crystal & symmetry & system & functional & remark & result & experiment \\
\hline
InGaP2 & Cm & - & GFN1-xTB (tight binding) & - & cell volume per atom 24 Å3/atom & - \\
CaH4Sr & Pmc21, orthorhombic & (010) surface plane, 13.9 Å thick film & LDA & - & E_vac − E_VBM 4.1 eV & - \\
indium gallium zinc oxide & R3m, rhombohedral & V_Ga⁰, 28-atom supercell & LDA & - & total spin magnetic moment of the cell 3 μ_B; maximum atom-resolved spin moment 0.478 μ_B & - \\
rock-salt ZnO & Fm-3m & (001) surface, 6.4 Å film & vdW-DF-cx & - & surface formation energy 1.2 J m-2 & - \\
lutetium mononitride & Fm-3m, cubic & - & RPBE & - & ΔH_f -1.8 eV/atom & formation enthalpy -72.2 kcal/mol, or -1.57 eV/atom (NaCl type) \\
ZrCoH3 & Cmcm & (100) surface, 5.3 Å film & MACE-MPA-0 (machine-learned potential) & - & surface formation energy 1.7 J m-2 & - \\
zinc-blende boron monophosphide & - & (110) surface plane, 16.0 Å thick film & AM05 & - & E_vac − E_VBM 5.4 eV & - \\
beta-AuSe & C2/m & (010) surface, 7.5 Å film & PBEsol & - & work function Φ 5.0 eV & - \\
T′-La2CuO4 & I4/mmm & (100) surface, 5.9 Å film & optB88-vdW & doubtful & electronic density of states near the Fermi level (within about 0.2 eV) 0.183 states/eV per atom & - \\
strontium lanthanum gallate & I4mm, tetragonal & - & HSE06@PBE & - & calculated energy band gap 5.2 eV & - \\
3R-tungsten disulphide & R3m, rhombohedral & two-dimensional crystal, 4-layer & rSCAN & - & calculated energy band gap 1.1 eV & WS2 (R3m): band gap 2.56 eV (film, 1 layer, UPS and inverse photoemission) \\
barium zirconium trisulfide & P3m1, trigonal & (11-20) surface plane, 8.9 Å thick film & HSE06@PBE & - & E_vac − E_CBM 2.3 eV & - \\